ordered MoS₀.₂₅Se₀.₂₅Te₁.₅ (space group Pm, No. 6) (uniaxial strain ∥ [010]: +1.5%) was studied in rev-vdW-DF2 (remark: doubtful), where its direction-averaged hole mass m_h (harmonic mean) equals 1.803 m_e.

ordered In₀.₂Ga₀.₈P₀.₆As₀.₄ (space group R3m, No. 160) ((101̄0) plane strained biaxially by -1%) was studied in GFN1-xTB (tight binding), where its strain energy equals 1.858 meV/atom and its ⟨σ_∥⟩ (tension positive) equals -1.293 GPa.

Within LDA, CO2 (space group P6222) (at 9 GPa) (remark: doubtful) is found to have a direction-averaged hole mass m_h (harmonic mean) of 1.524 m_e.

WNi₂Al (space group Fm3̄m, No. 225) was studied in WC, where its E_form equals -0.18 eV atom⁻¹.

Within PBEsol, NbWCo₆ (space group P6̄m2, No. 187) is found to have an electronic DOS in a window of about ±0.2 eV centered on the Fermi energy of 0.969 states/eV per atom, a VRH shear modulus G of 144.5 GPa, a VRH-averaged elastic modulus E of 371.8 GPa, an elastic stiffness coefficient c11 of 490.6 GPa, an elastic stiffness coefficient c12 of 202.4 GPa and an elastic stiffness coefficient c13 of 169.2 GPa.

Within PBE+U, GdRu4B4 (space group P42/n) is found to have an E_form of -0.46 eV atom⁻¹.

As measured, Al0.75Ga0.25N (alloy, wurtzite, P63mc) has a band gap of 5.25 eV (film, 300 K, deep-UV photoluminescence). GaAl3N4 (space group P-43m) (at 8 GPa) was studied in GW (G₀W₀@PBE), where its calculated minimum direct energy gap equals 4.829 eV.

InAl₂P₂As (space group Imm2, No. 44) was studied in PBE, where its average volume per atom equals 23.4 A^3/atom.

An isolated sheet of HfMoS₄ was studied in HSE06 (remark: doubtful: this k-mesh is coarse for a metal), where its electron work function equals 6.04 eV.

Within PBEsol, Si₆Ge₅C (space group Cm, No. 8) (+1.8% shear deformation between [001] and [010]) is found to have a strain energy of 1.315 meV/atom and a shearing stress (τ) of 1.226 GPa.

Within PBE, palladium ditelluride (PdTe₂) (space group Pa3̄, No. 205) is found to have a lowest optical phonon frequency at Γ (imaginary shown as negative) of 57.68 cm-1.

When unstrained CuGaSSe (I-42d) is measured, the optical gap is 1.92 eV (absorption). CuGaSSe (space group Cc) (-2.4% biaxial strain in the (100) plane) was studied in AM05+U, where its calculated minimum direct energy gap equals 1.250 eV.

Within PET-OMAD-S (machine-learned potential), BaPbZr2O6 (space group P4/mmm) (-4.5% uniaxial strain along [110]) is found to have an average volume per atom of 14.1 A^3/atom.

Within PBE+D3(BJ), WMoSSe3 (space group Cm) (+3.6% shear strain between [010] and [100]) is found to have a mean NN distance of 2.465 Å, a shortest Se–neighbor distance in the first coordination shell of 2.522 Å and a longest Se–neighbour distance in the first coordination sphere of 2.538 Å.

ordered CdSn₀.₅Ge₀.₅O₃ (space group R3, No. 146) (at 4 gigapascals) was studied in BLYP, where its calculated E_g equals 0.92 eV.

MoTaW2 (space group Cmm2) was studied in PBEsol, where its electronic DOS in a window of about ±0.2 eV centered on the Fermi energy equals 0.388 states/eV per atom, its mean carrier speed at the Fermi energy equals 7.375 10⁵ m/s, its directionally averaged bare plasma frequency equals 6.907 eV and its orientation-averaged ρλ product equals 9.427 10⁻¹⁶ Ω m².

Al₃As₂Sb (space group P3m1, No. 156) was studied in rSCAN, where its average volume per atom equals 25.0 A^3/atom.

Within PBEsol, In₄N₃P (space group Pmm2, No. 25) is found to have an E_form of 0.02 eV atom⁻¹.

Within MS2, an isolated sheet of germanium monosulfide (GeS) is found to have an IP of 5.34 eV.

ordered In₀.₄Ga₀.₂Al₀.₄P (space group R3m, No. 160) (uniaxial strain ∥ [11̄00]: +1.2%) was studied in GFN1-xTB (tight binding), where its strain energy equals 0.888 meV/atom and its uniaxial stress σ (positive in tension) equals 1.032 GPa.

Li2SbNbO6 (space group R3) was studied in LDA, where its direction-averaged hole mass m_h (harmonic mean) equals 1.905 m_e.

IrCoNiSi₆ (space group I4mm, No. 107) was studied in SevenNet-l3i5 (machine-learned potential), where its incompressibility equals 167 GPa.

tetragonal tungsten disilicide was studied in AM05, where its lowest optical phonon frequency at Γ (imaginary shown as negative) equals 268.5 cm-1.

Within r2SCAN, bismuth sodium titanate (NaBiTi₂O₆) (space group C2/m, No. 12) ((100) plane strained biaxially by -2%) is found to have a longest Bi–neighbour distance in the first coordination sphere of 2.357 Å and a lattice strain perpendicular to the (100) planes of 1.714 %.